- B3 ZnO: PBE0 calculated smallest direct gap 2.997 eV [lab value: band gap = 3.27 eV (zinc blende)]
- NaPdPSe₄ (space group I4/mcm): PET-OMAD-S (machine-learned potential) shear modulus (Hill average) 10.22 GPa, Young's modulus (Hill average) 26.08 GPa, elastic constant C11 22.03 GPa, elastic constant C12 10.65 GPa, elastic constant C13 8.36 GPa, elastic constant C33 109.1 GPa
- TaSi₂C₃ (space group P3m1), +3% uniaxial strain parallel to [0001]: PET-OMAD-S (machine-learned potential) volume 11.8 Å³/atom
- InGaAlSb3 (space group P3m1), +2.25% uniaxial strain along [1-100], other dimensions held: DFT (PBEsol) energy relative to the unstrained cell 3.962 meV/atom, uniaxial stress, positive in tension 1.844 GPa
- NbCo₂ (space group Fd3̄m), +0.5% equibiaxial strain in (111): DFT (PBEsol) volume 12.3 Å³/atom [lab value: unstrained NbCo2 (Fd-3m): volume = 12.95 Å³/atom (diffraction)]
- InAl₂As₃ (space group P3m1): PET-OMat-S (machine-learned potential) volume 25.4 Å³/atom
- δ3-MoN: BLYP volume 10.6 Å³/atom [lab value: volume = 10.01 Å³/atom (diffraction)]
- KO₃Br (space group R3m), +1.6% uniaxial strain parallel to [11̄00]: DFT (PBE) (remark: doubtful) lattice constant c 8.737 Å [lab value: unstrained KO3Br (R3m): a = 6.014, c = 8.156 Å]